Calculated properties

Task: estimate the r2SCAN+rVV10 and r2SCAN result for monoclinic In3AsP2 (Cc).
Answer: strongest Raman line 299 cm-1, strongest Raman line percent of area 13, strongest Raman line efficiency 510 ×10⁻⁹ per cm per sr, total Raman efficiency 3800 ×10⁻⁹ per cm per sr and mean electronic permittivity 10.49

Q: What does DFT-r2SCAN give for BaBOF3 (P21/c)?
A: The strongest Raman line is 247 cm-1, the strongest Raman line percent of area is 15, the strongest Raman line efficiency is 7.7 ×10⁻⁹ per cm per sr, the total Raman efficiency is 52 ×10⁻⁹ per cm per sr and the mean electronic permittivity is 2.42.

Q: What does r2SCAN+rVV10 and r2SCAN give for monoclinic C8H4O4Sn (C2)?
A: The strongest Raman line is 171 cm-1, the strongest Raman line percent of area is 8, the strongest Raman line efficiency is 160 ×10⁻⁹ per cm per sr, the total Raman efficiency is 1900 ×10⁻⁹ per cm per sr and the mean electronic permittivity is 3.36.

Q: What does r2SCAN+rVV10 and r2SCAN give for tetragonal silver cadmium gallium selenide (AgCd2GaSe4) (I-42m)?
A: The strongest Raman line is 158 cm-1, the strongest Raman line percent of area is 41, the strongest Raman line efficiency is 2000 ×10⁻⁹ per cm per sr, the total Raman efficiency is 4900 ×10⁻⁹ per cm per sr and the mean electronic permittivity is 7.06.

Q: What does DFT-r2SCAN give for orthorhombic titanium tin oxide (Ti2Sn3O10) (Cmm2)?
A: The strongest Raman line is 428 cm-1, the strongest Raman line percent of area is 19, the strongest Raman line efficiency is 140 ×10⁻⁹ per cm per sr, the total Raman efficiency is 780 ×10⁻⁹ per cm per sr and the mean electronic permittivity is 5.03.

Q: What does DFT-r2SCAN give for orthorhombic SnLi2TeO6 (Pnn2)?
A: The strongest Raman line is 731 cm-1, the strongest Raman line percent of area is 18, the strongest Raman line efficiency is 73 ×10⁻⁹ per cm per sr, the total Raman efficiency is 400 ×10⁻⁹ per cm per sr and the mean electronic permittivity is 3.52.

When KNbO3 (Amm2) is measured, the electronic permittivity is 4.69.
Q: What does DFT-r2SCAN give for rhombohedral potassium niobate (R3m)?
A: The strongest Raman line is 230 cm-1, the strongest Raman line percent of area is 38, the strongest Raman line efficiency is 3400 ×10⁻⁹ per cm per sr, the total Raman efficiency is 9000 ×10⁻⁹ per cm per sr and the mean electronic permittivity is 4.87.

Q: What does DFT-r2SCAN give for Ga3AlP4 (I-42m)?
A: The strongest Raman line is 353 cm-1, the strongest Raman line percent of area is 45, the strongest Raman line efficiency is 320 ×10⁻⁹ per cm per sr, the total Raman efficiency is 720 ×10⁻⁹ per cm per sr and the mean electronic permittivity is 8.82.

Q: What does DFT-r2SCAN give for alpha-Pb3V2O8 (C2)?
A: The strongest Raman line is 846 cm-1, the strongest Raman line percent of area is 23, the strongest Raman line efficiency is 570 ×10⁻⁹ per cm per sr, the total Raman efficiency is 2500 ×10⁻⁹ per cm per sr and the mean electronic permittivity is 5.00.

Experimentally, BN (cubic) has an electronic permittivity of 4.5 (polycrystal, 298 K, hot-pressed compact of crystallites, infrared reflectivity oscillator analysis).
Q: What does r2SCAN+rVV10 and r2SCAN give for hexagonal boron nitride (BN) (P-6m2)?
A: The strongest Raman line is 1371 cm-1, the strongest Raman line percent of area is 81, the strongest Raman line efficiency is 200 ×10⁻⁹ per cm per sr, the total Raman efficiency is 250 ×10⁻⁹ per cm per sr and the mean electronic permittivity is 3.89.

Q: What does DFT-r2SCAN give for monoclinic SrB2S4 (P21/c)?
A: The strongest Raman line is 397 cm-1, the strongest Raman line percent of area is 17, the strongest Raman line efficiency is 110 ×10⁻⁹ per cm per sr, the total Raman efficiency is 640 ×10⁻⁹ per cm per sr and the mean electronic permittivity is 4.84.

Task: estimate the DFT-r2SCAN result for Zn2PN3 (Cmc21).
Answer: strongest Raman line 991 cm-1, strongest Raman line percent of area 49, strongest Raman line efficiency 78 ×10⁻⁹ per cm per sr, total Raman efficiency 160 ×10⁻⁹ per cm per sr and mean electronic permittivity 5.03

Experimentally, ZnS (zinc blende, F-43m) has an electronic permittivity of 5.1.
Task: estimate the DFT-r2SCAN result for hexagonal zinc sulfide (ZnS) (P63mc).
Answer: strongest Raman line 273 cm-1, strongest Raman line percent of area 40, strongest Raman line efficiency 15 ×10⁻⁹ per cm per sr, total Raman efficiency 36 ×10⁻⁹ per cm per sr and mean electronic permittivity 5.43

Task: estimate the r2SCAN+rVV10 and r2SCAN result for orthorhombic barium bismuth indium selenide (Ba2BiInSe5) (Cmc21).
Answer: strongest Raman line 173 cm-1, strongest Raman line percent of area 18, strongest Raman line efficiency 1900 ×10⁻⁹ per cm per sr, total Raman efficiency 11000 ×10⁻⁹ per cm per sr and mean electronic permittivity 7.35

When LuTaO4 (P2/c) is measured, the electronic permittivity is 4.18 (M'-type fergusonite, P2/a, ceramic, 300 K, infrared reflectivity fit).
Task: estimate the DFT-r2SCAN result for M'-type lutetium tantalate.
Answer: strongest Raman line 821 cm-1, strongest Raman line percent of area 33, strongest Raman line efficiency 260 ×10⁻⁹ per cm per sr, total Raman efficiency 790 ×10⁻⁹ per cm per sr and mean electronic permittivity 4.40

Q: What does DFT-r2SCAN give for gamma-MoC (P-6m2)?
A: The strongest Raman line is 605 cm-1.

Q: What does DFT-r2SCAN give for monoclinic barium strontium oxide (Ba5SrO6) (C2/m)?
A: The strongest Raman line is 303 cm-1, the strongest Raman line percent of area is 46, the strongest Raman line efficiency is 12 ×10⁻⁹ per cm per sr, the total Raman efficiency is 26 ×10⁻⁹ per cm per sr and the mean electronic permittivity is 3.84.

Task: estimate the r2SCAN+rVV10 and r2SCAN result for monoclinic tellurium disulfide (TeS2) (C2).
Answer: strongest Raman line 164 cm-1, strongest Raman line percent of area 42, strongest Raman line efficiency 21000 ×10⁻⁹ per cm per sr, total Raman efficiency 51000 ×10⁻⁹ per cm per sr and mean electronic permittivity 8.96

Q: What does DFT-r2SCAN give for trigonal magnesium vanadium oxide (Mg4V2O9) (P-3c1)?
A: The strongest Raman line is 808 cm-1, the strongest Raman line percent of area is 27, the strongest Raman line efficiency is 630 ×10⁻⁹ per cm per sr, the total Raman efficiency is 2400 ×10⁻⁹ per cm per sr and the mean electronic permittivity is 4.56.

Task: estimate the r2SCAN+rVV10 and r2SCAN result for tetragonal calcium bismuth oxide (Ca4Bi2O) (I4/mmm).
Answer: strongest Raman line 163 cm-1, strongest Raman line percent of area 49, strongest Raman line efficiency 1300 ×10⁻⁹ per cm per sr, total Raman efficiency 2600 ×10⁻⁹ per cm per sr and mean electronic permittivity 8.70

Q: What does DFT-r2SCAN give for tetragonal Ga2ZnGeN4 (I-42m)?
A: The strongest Raman line is 593 cm-1, the strongest Raman line percent of area is 51, the strongest Raman line efficiency is 140 ×10⁻⁹ per cm per sr, the total Raman efficiency is 280 ×10⁻⁹ per cm per sr and the mean electronic permittivity is 5.56.

Task: estimate the r2SCAN+rVV10 and r2SCAN result for tetragonal cadmium zinc telluride (Cd3ZnTe4) (I-42m).
Answer: strongest Raman line 50 cm-1, strongest Raman line percent of area 42, strongest Raman line efficiency 290 ×10⁻⁹ per cm per sr, total Raman efficiency 680 ×10⁻⁹ per cm per sr and mean electronic permittivity 7.60

Q: What does DFT-r2SCAN give for orthorhombic silver(III) oxide (Ag2O3) (Fdd2)?
A: The strongest Raman line is 352 cm-1, the strongest Raman line percent of area is 34, the strongest Raman line efficiency is 14000 ×10⁻⁹ per cm per sr, the total Raman efficiency is 41000 ×10⁻⁹ per cm per sr and the mean electronic permittivity is 11.37.

Task: estimate the DFT-r2SCAN result for Mg2(BO3)F (Pnma).
Answer: strongest Raman line 981 cm-1, strongest Raman line percent of area 44, strongest Raman line efficiency 10 ×10⁻⁹ per cm per sr, total Raman efficiency 23 ×10⁻⁹ per cm per sr and mean electronic permittivity 2.53